Calculations on ordered GaSe0.25S0.75 (space group P3m1, trigonal) (+1.6% (0001) biaxial strain) with PBE+D3(BJ) yield a cell volume per atom of 23.0 Å^3/atom.
With SevenNet-0 (machine-learned potential), we obtain for Sc2TaNbSe6 (space group R3, rhombohedral) (+2% (0001) biaxial strain) an elastic strain energy of 5.552 meV/atom and an average in-plane stress (tensile positive) of 1.899 GPa.
Calculations on a sheet of PbTe with DFT (PBEsol) yield a hole conductivity effective mass (directional harmonic mean) of 0.428 m0.
Calculations on InScZnO4 (space group R3m, rhombohedral) (+1% [11-20] uniaxial strain) with DFT-LDA yield a hole conductivity effective mass (directional harmonic mean) of 1.912 m0, an elastic strain energy of 0.521 meV/atom and an applied uniaxial stress (σ > 0 for tension) of 1.463 GPa.
Calculations on HfSiSe (space group P4/nmm) (-1% biaxial strain in the (001) plane) with r2SCAN meta-GGA yield a min. optical phonon freq. at Γ (imag. as negative) of 81.77 1/cm.
With DFT (PBEsol), we obtain for Sr2CrReO6 (space group Fm-3m) (-1.2% biaxial strain in the (110) plane) (remark: doubtful) a density of states N(E) averaged over approximately EF ± 0.2 eV of 0.515 states/eV per atom, an elastic strain energy of 3.596 meV/atom and an average in-plane stress (tensile positive) of -4.137 GPa.
Calculations on Ge2N2O (space group Cmc21, orthorhombic) with MACE-MPA-0 (machine-learned potential) yield a cell volume per atom of 14.2 Å^3/atom. In the lab, it shows a volume of 13.68 Å³/atom (diffraction).
Calculations on CdCrS2 (space group R3m) (on the lattice of CdCrSe2) with DFT-LDA yield a theoretical bandgap of 0.00 eV.
With DFT (PBE), we obtain for TiTaCo8Cu2 (space group R3m, rhombohedral) (-2% [0001] uniaxial strain) (remark: doubtful) a net magnetic moment μ of 0.50 μ_B/atom.
Calculations on NiAl2In (space group P2/m, monoclinic) (-1.2% (001) biaxial strain) with PET-OMAD-S (machine-learned potential) yield an elastic strain energy of 1.822 meV/atom and an average in-plane stress (tensile positive) of -1.489 GPa.
Calculations on YInN2 (space group P4/mmm, tetragonal) (+1% (001) biaxial strain) with DFT (PBE) yield a Fermi-level density of states of 0.034 states/eV per atom, an elastic strain energy of 2.282 meV/atom and an average in-plane stress (tensile positive) of 2.727 GPa.
Calculations on FeCoNi2 (space group Pmma, orthorhombic) with PET-OMat-S (machine-learned potential) yield a min. optical phonon freq. at Γ (imag. as negative) of 140.3 1/cm.
With WC, we obtain for InN (space group F-43m) (remark: doubtful: it includes the strain energy of another functional's geometry) a total energy per atom referenced to the wurtzite (B4) structure of 10.47 meV/atom.
With DFT-LDA, we obtain for post-perovskite calcium ruthenium trioxide (remark: doubtful) a Fermi-level density of states of 0.543 states/eV per atom.
Calculations on cotunnite-type CaH2 (space group Pnma) (-0.8% biaxial strain in the (010) plane) with PBE+D3(BJ) yield a theoretical direct band gap of 3.724 eV.
With PET-OMat-S (machine-learned potential), we obtain for Rb2SrPbBr6 (space group P21/c, monoclinic) (-3.6% [100] uniaxial strain) an elastic strain energy of 3.786 meV/atom and an applied uniaxial stress (σ > 0 for tension) of -0.833 GPa.